Computed values

[MACE-MPA-0 (machine-learned potential)] FeB-type TiSi in Pnma, +3% equibiaxial strain in (100), other strain components zero: strain energy per atom = 26.07 meV per atom, average in-plane stress (tensile positive) = 8.949 GPa
[PBE] lithium aluminum tin antimonide LiAlSn2Sb4 in I-4, external pressure of 3 GPa: average volume per atom = 31 Å³/atom
[r2SCAN] titanium tantalum carbide Ti3Ta5C4 in P3m1 (remark: doubtful: the average over energy may be far from the value at the Fermi level itself, and can even change the other way): electronic density of states near the Fermi level (within about 0.4 eV) = 0.591 states/eV per atom
[PET-OMat-S (machine-learned potential)] indium gallium aluminum phosphide InGaAlP3 in P3m1: formation energy per atom = -0.4 eV/atom
[r2SCAN] Ti2W2MoS10, sheet: ⟨dNN⟩ = 2.401 Å, thickness d from the bottommost to the topmost atom = 3.171 Å, unit-cell parameter a = 3.227 Å, length of lattice vector b = 28.28 Å, average of the 6 shortest interatomic distances from the Ti site = 2.434 Å
[PBE+U] EuB2C2 in P42/mmc: formation energy per atom = -0.2 eV/atom
[EAM (force field)] AuBe5-type ZrNi5 in F-43m, -1.6% biaxial strain in the (111) plane: strain energy per atom = 5.336 meV per atom, average in-plane stress (tensile positive) = -4.569 GPa
[PBEsol] rutile VO2, -0.5% equibiaxial strain in (001) (remark: doubtful): average volume per atom = 10 Å³/atom; vs lab value: unstrained VO2 (P42/mnm): volume 9.77 Å³/atom (diffraction)